Simulation summary

- FeNiTe2 (iron nickel telluride) (space group P-3m1): PBEsol volume 17.1 Å³/atom
- Li4Mg8GaAg3 (space group Pm-3m): PET-MAD-S 1.6 (machine-learned potential) volume 18.0 Å³/atom
- Al3InS6 (space group R3): PBEsol volume 18.2 Å³/atom
- AgAuAs2O6 (space group C2/c): PBE volume 19.3 Å³/atom
- SrPb2F6 (strontium lead fluoride) (space group P-3m1): PBEsol (remark: doubtful) volume 16.7 Å³/atom
- perovskite ZrBaS3: PBEsol volume 24.3 Å³/atom
- HfTiN (hafnium titanium nitride) (space group Cmmm): MACE-MPA-0 (machine-learned potential) volume 14.0 Å³/atom
- PbF4 (lead fluoride) (space group I4/mmm): PET-OMAD-S+D3(BJ) (machine-learned potential) volume 14.7 Å³/atom; vs lab value: volume = 14.48 Å³/atom (diffraction)
- monoclinic ZrLi2O3 (space group C2/c): rigid-ion Morse (force field) volume 10.1 Å³/atom
- CoNi2Si6 (space group P-3m1): MACE-MPA-0 (machine-learned potential) volume 13.3 Å³/atom
- ilmenite TiCdO3: LDA volume 11.5 Å³/atom; vs lab value: volume = 11.85 Å³/atom (diffraction)
- ZnSiN2 (space group P3m1): r2SCAN+D3(BJ) volume 10.3 Å³/atom